PBEsol run on Mg₃TiRh₄ [P4/mmm] (remark: without LO-TO splitting) finished: highest-frequency Γ mode without LO–TO splitting = 347 cm-1
LDA run on AgSn₅Sb₄ [I4/mmm] finished: density of states within about 0.2 eV of the Fermi energy = 0.552 states/eV per atom
N12-SX run on CsInSe₃ [Cc], constrained to the CsAlSe₃ lattice finished: calculated minimum direct energy gap = 2.717 eV
PBEsol run on Zr3GaN [Cmcm], -2% uniaxial strain along [001] finished: atomic volume = 16.6 Å3/atom
r²SCAN+rVV10 run on Sn₃Se₂Te₄ [P6̄m2] finished: calculated E_gap = 0.00 eV
r2SCAN run on FeCoPtNi5 [Pmm2] finished: density of states within about 0.2 eV of the Fermi energy = 0.798 states/eV per atom, spin polarization around the Fermi energy = -62.83 %, maximum site-projected spin moment = 3.030 μ_B
evGW@r²SCAN run on La4Ti3O12 [R-3], +0.8% biaxial strain in the (0001) plane finished: calculated minimum direct energy gap = 5.563 eV; vs measured: unstrained La4Ti3O12 (R-3): band gap 3.95 eV (powder, diffuse reflectance onset)
PBEsol run on Mg₂Y₃Al [P3̄m1], constrained to the Mg₂Y₃In lattice finished: c33 = 110.2 GPa, c44 = 25.39 GPa, Hill-averaged Poisson ratio = 0.232, longitudinal sound velocity vl (polycrystalline) = 4.821 km s⁻¹, S-wave velocity of the polycrystalline material = 2.849 km s⁻¹, Debye temperature from elastic constants = 317.3 K
r2SCAN run on Sc₂ZrNiCu₂Ga₃ [Amm2] finished: cell parameter a = 3.470 Å, unit-cell edge length b = 12.00 Å, unit-cell edge length c = 6.866 Å, mass per unit volume = 6.693 g/cm3, mean NN distance = 2.589 Å
HSE06 run on Au₂In₂Sb [P3̄m1] finished: calculated E_gap = 0.00 eV
PBEsol+D3(BJ) run on alpha-CsPbCl₃, (001) biaxial strain, ε = -1% finished: calculated E_gap = 1.66 eV
BEEF-vdW run on Pt₃TiTeSe₇ [Cm], (001) biaxial strain, ε = -0.8% (remark: doubtful: it relaxed to a cell whose proportions differ from the given one's by over 8%) finished: density of states within about 0.4 eV of the Fermi energy = 0.179 states/eV per atom, strain energy = 0.576 meV atom⁻¹, average in-plane stress (σxx + σyy)/2 (tensile > 0) = -0.392 GPa